DFT results

Within DFT-PBEsol, Zn3S2Se [P3m1] (+1.5% biaxial strain in the (0001) plane) is found to have a volume of 21 Å³ per atom. Within DFT (LDA), ordered NaAgSe0.5Te0.25S0.25 [I4mm, no. 107] (uniaxially strained by +1.6% along [100]) is found to have a volume of 21 Å³ per atom. Within GFN1-xTB (tight binding), ordered Ga0.5Al0.5P0.75As0.25 [Pm, no. 6] is found to have a volume of 22 Å³ per atom. Ge2Sb2S5 [Cm, no. 8] (uniaxially strained by +1.6% along [001]) was studied in DFT-PBEsol, where its volume equals 23 Å³ per atom. Within DFT-PBEsol, Pb2HgH6 [I4/mmm, no. 139] is found to have a volume of 12 Å³ per atom. Within DFT-r2SCAN, HfTiN [Cmmm] (-1% uniaxial strain along [100]) is found to have a volume of 14 Å³ per atom. WCr3O12 [Pm] (+1.2% biaxial strain in the (001) plane) was studied in rev-vdW-DF2, where its volume equals 12 Å³ per atom. Within PET-MAD-S 1.6 (machine-learned potential), Co2InSb [P2_1, no. 4] (uniaxially strained by -0.75% along [001]) is found to have a volume of 15 Å³ per atom. Within DFT-PBE, La2YAl3O9 [P-3m1] (-0.8% uniaxial strain along [11-20]) is found to have a volume of 11 Å³ per atom. NiCu8Al3 [I-4m2, no. 119] was studied in DFT-PBE, where its volume equals 13 Å³ per atom. 3R-WS2 [R3m, no. 160] was studied in GFN1-xTB (tight binding), where its volume equals 17 Å³ per atom. In the lab, WS2 (R3m) shows a volume of 17.74 Å³/atom (diffraction). Within WC, BaS2 [C2/c, no. 15] is found to have a volume of 29 Å³ per atom. As measured, BaS2 (C2/c) has a volume of 29.04 Å³/atom (diffraction). WMo2TaTe8 [Pm, no. 6] was studied in PBE+D3(BJ), where its volume equals 24 Å³ per atom. PbGeS4 [Cmmm, no. 65] was studied in SevenNet-0 (machine-learned potential) (remark: doubtful: it relaxed to a cell whose proportions differ from the given one's by over 8%), where its volume equals 24 Å³ per atom. Within PW91, B2NAs [R3m, no. 160] is found to have a volume of 10 Å³ per atom. Fe2Pt3Ni3 [P4mm, no. 99] (+1.5% equibiaxial strain in (001)) was studied in DFT-PBEsol, where its volume equals 13 Å³ per atom. Within PBE+D3(BJ), VSn2Se6 [P-3m1, no. 164] is found to have a volume of 23 Å³ per atom. Within MACE-MPA-0+D3(BJ) (machine-learned potential), YGaO3 [C2/m, no. 12] is found to have a volume of 14 Å³ per atom. Within DFT-PBEsol, PbSnSSe [P4/mmm, no. 123] is found to have a volume of 26 Å³ per atom. TaNbC [Cm, no. 8] was studied in PET-OMat-S (machine-learned potential), where its volume equals 14 Å³ per atom. Within DFT-PBE, V2CO [P4/mmm, no. 123] (remark: not the ground state) is found to have a volume of 9 Å³ per atom. W3Mo5 [C2/m] was studied in DFT-PBEsol, where its volume equals 15 Å³ per atom. ordered Mg0.2Cd0.2Hg0.6Te [Imm2, no. 44] was studied in DFT (LDA), where its volume equals 33 Å³ per atom. Within revTPSS, BaSrNI [R3m] is found to have a volume of 30 Å³ per atom.